| Crystal | Symmetry | System | Method | Remark | Computed lowest direct band-gap energy E_dir [eV] | lab value |
|---|---|---|---|---|---|---|
| AgCuCl2 | P3m1 | +1.2% biaxial strain in the (0001) plane | PBE0 | - | 2.779 | - |
| cubic PbTiO3 | Pm-3m | at 7.5 GPa | HSE06 | - | 2.724 | - |
| silicon carbide | R-3m | +1.6% uniaxial strain along [11-20], other dimensions held | AM05 | - | 1.787 | unstrained SiC (3C, F-43m): smallest direct gap 6.0 eV (298 K) |
| ScInO3 | P63/mmc | +1% biaxial strain in the (0001) plane, other dimensions held | WC | - | 2.143 | - |
| AuCa2As | Fm-3m | - | GGA-PBE | - | 0.242 | - |
| SnBa2 | Pnma | - | MS2 | doubtful: the gap is so narrow that the bands may be crossed or inverted | 0.108 | - |
| BST50 | Fm-3m | +1% biaxial strain in the (110) plane | GGA-PBE | - | 1.676 | BaSrTi2O6 (alloy, Pm-3m): smallest direct gap 3.96 eV (film, optical transmittance) |
| Zn3MgSe4 | P3m1 | - | HSE06 | - | 2.651 | - |
| zinc-blende GaP | F-43m | +2% uniaxial strain along [110] | GW (G0W0 from PBE) | - | 2.565 | unstrained GaP (zincblende, F-43m): smallest direct gap 2.78 eV (300 K, at zone centre) |
| antifluorite magnesium silicide | - | - | HSE06@PBE | - | 2.551 | smallest direct gap 2.27 eV (antifluorite, E0 transition at k = 0, tentative assignment, electroreflectance) |
| AlBiO3 | R3m | +1.5% biaxial strain in the (0001) plane | PBE0@PBE | - | 4.830 | - |
| GeSi3O8 | Pmmm | +1.5% shear strain between [001] and [100] | rSCAN | - | 4.694 | - |
| tin(II) selenide | - | two-dimensional (2D) nanosheet, +2.4% biaxial strain in its plane | GGA-PBEsol | - | 1.098 | - |
| MoWSe4 | Pmma | +1% biaxial strain in the (100) plane | HSE06@PBE | - | 1.538 | unstrained MoWSe4 (alloy, P63/mmc): smallest direct gap 1.56 eV (optical absorption at room temperature) |
| Pb2SnTiO6 | P4mm | -1.5% biaxial strain in the (001) plane | HSEsol | - | 3.074 | - |
| Ga3PAs2 | P3m1 | at 2 GPa | GLLB-SC | - | 1.193 | - |
| tetragonal thallium indium ditelluride | I4/mcm | +4.5% shear strain between [100] and [001] | HSE06@PBE | - | 1.133 | - |
| Al2TeSe | R3m | on the lattice of Ga2TeSe | HSEsol | - | 1.550 | - |
| Ba2ZrTiO6 | P4/mmm | -3% biaxial strain in the (110) plane | PBE0 | - | 4.556 | - |
| AlGa3Sb3As | Amm2 | - | r²SCAN | - | 0.263 | - |
| ideal beta-cristobalite silicon dioxide | - | +2.4% uniaxial strain along [001], other dimensions held | B3LYP | - | 7.226 | unstrained SiO2 (P42/mnm): optical gap 8.75 eV (single crystal, 290 K, optical absorption threshold) |
| potassium chloride | - | -3.6% biaxial strain in the (001) plane | GW (G0W0 from PBE) | - | 8.019 | unstrained KCl (rocksalt, Fm-3m): band gap 8.4 eV |
| WSSe | Pm | -3.6% biaxial strain in the (001) plane, other dimensions held | HSE06@PBE | - | 1.405 | WSSe (alloy, P63/mmc): optical gap 1.77 eV (1 layer, micro-photoluminescence peak) |
| PbGePBr | Pmn21 | +2% biaxial strain in the (010) plane | rev-vdW-DF2 | - | 0.990 | - |